Calculated properties

At the r²SCAN+U+rVV10 level, monoclinic Br2Cl7Fe2K3 [C2/m] shows a largest atomic moment of 3.93 μB, a magnetisation of 0.00 T and a lead of parallel spins over the best other order of -103 meV per magnetic atom. At the DFT (r2SCAN) level, tetragonal AsFe7 [I4/mmm] shows a largest atomic moment of 2.79 μB, a magnetisation of 2.25 T, a size of the spin polarisation at Fermi level of 30 % and a lead of parallel spins over the best other order of 65 meV per magnetic atom. At the r²SCAN+U level, MnBr2 [C2/m] (remark: the magnetic order is undecided) shows a largest atomic moment of 4.58 μB, a magnetisation of 0.42 T and a lead of parallel spins over the best other order of -11 meV per magnetic atom. In experiments on MnBr2 (trigonal, P-3m1), the ordered moment is 5 μB (for Mn, 1.35 K). According to DFT (r2SCAN), hexagonal GaMn2NiSn [P-6m2] has a largest atomic moment of 3.78 μB, a magnetisation of 1.11 T, a size of the spin polarisation at Fermi level of 11 % and a lead of parallel spins over the best other order of 11 meV per magnetic atom. At the hybrid DFT (HSE06) level, monoclinic Cr2O5 [C2/m] shows a largest atomic moment of 0.75 μB and a magnetisation of 0.00 T. At the r²SCAN+U level, orthorhombic MnO3Te [Pnma] shows a largest atomic moment of 4.26 μB, a magnetisation of 0.00 T and a lead of parallel spins over the best other order of -18 meV per magnetic atom. According to DFT (r2SCAN), tetragonal F5Mo2N [P4/mmm] has a largest atomic moment of 0.98 μB, a magnetisation of 0.00 T and a lead of parallel spins over the best other order of -89.6 meV per magnetic atom. At the r²SCAN+U level, monoclinic Cs3NiO5Si [Cc] shows a largest atomic moment of 0.77 μB, a magnetisation of 0.00 T and a lead of parallel spins over the best other order of -5 meV per magnetic atom. According to r²SCAN+U, low-temperature 4H-MnO3Sr has a largest atomic moment of 2.51 μB, a magnetisation of 0.00 T and a lead of parallel spins over the best other order of -59 meV per magnetic atom. In the lab, MnO3Sr (C2221) shows an ordered moment of 2.27 μB (for Mn, at a low temperature, by neutron diffraction, on a powder). According to DFT (r2SCAN), tetragonal CaFe2P4 [I4/mmm] has a largest atomic moment of 1.06 μB, a magnetisation of 0.21 T, a size of the spin polarisation at Fermi level of 50 % and a lead of parallel spins over the best other order of 8 meV per magnetic atom. According to DFT (r2SCAN), tetragonal AlBeNi4 [P4/mmm] has a largest atomic moment of 0.37 μB, a magnetisation of 0.00 T, a size of the spin polarisation at Fermi level of 0.0 % and a lead of parallel spins over the best other order of -2 meV per magnetic atom. At the r²SCAN+U level, monoclinic CrCsF4 [C2/c] shows a largest atomic moment of 2.34 μB, a magnetisation of 0.30 T and a lead of parallel spins over the best other order of 0.0 meV per magnetic atom. At the DFT (r2SCAN) level, rhombohedral KO2Ti [R-3m] (remark: the magnetic order is undecided) shows a largest atomic moment of 0.67 μB, a magnetisation of 0.00 T, a size of the spin polarisation at Fermi level of 0.0 % and a lead of parallel spins over the best other order of -4 meV per magnetic atom. According to DFT (r2SCAN), hexagonal Al3MnZr5 [P63/mcm] has a largest atomic moment of 4.25 μB, a magnetisation of 0.00 T, a size of the spin polarisation at Fermi level of 0.0 % and a lead of parallel spins over the best other order of -100 meV per magnetic atom. At the hybrid DFT (HSE06) level, orthorhombic FeMnO4Sc [Imma] shows a largest atomic moment of 4.14 μB, a magnetisation of 0.00 T and a lead of parallel spins over the best other order of -200 meV per magnetic atom. At the r²SCAN+rVV10 level, tetragonal Cl2CuH4O4Pb2 [P4mm] shows a largest atomic moment of 0.69 μB, a magnetisation of 0.00 T and a lead of parallel spins over the best other order of -9 meV per magnetic atom.